Simulation summary

Sc2YInO6 [R3], +0.5% biaxial strain parallel to (0001) by DFT (PBEsol) => theoretical direct gap Eg,dir 3.582 eV
YLuAl2O6 [P-3m1] by DFT (PBE) => theoretical direct gap Eg,dir 4.002 eV
perovskite MgGeO3 [Pnma], +3% uniaxial strain along [001], other dimensions held by HSE06@PBE => theoretical direct gap Eg,dir 4.299 eV; vs expt.: unstrained MgGeO3 (Pbca): optical gap = 5.68 eV (polycrystal, 295 K, diffuse reflectance)
B3As3N8 [Pm] by DFT (LDA) => theoretical direct gap Eg,dir 0.857 eV
Li2NbBiO6 [R-3], +1.6% biaxial strain parallel to (0001) by HSE06@PBE => theoretical direct gap Eg,dir 3.182 eV
Ti3SiO8 [P2/m], (001)-plane biaxial strain: -3.6%, cell clamped out of plane by DFT (PBEsol) => theoretical direct gap Eg,dir 1.711 eV
CO2 [P3121] by DFT (r2SCAN) => theoretical direct gap Eg,dir 7.192 eV
marcasite-type RuP2 [Pnnm], +2% [100] uniaxial strain by HSE06@PBE => theoretical direct gap Eg,dir 1.664 eV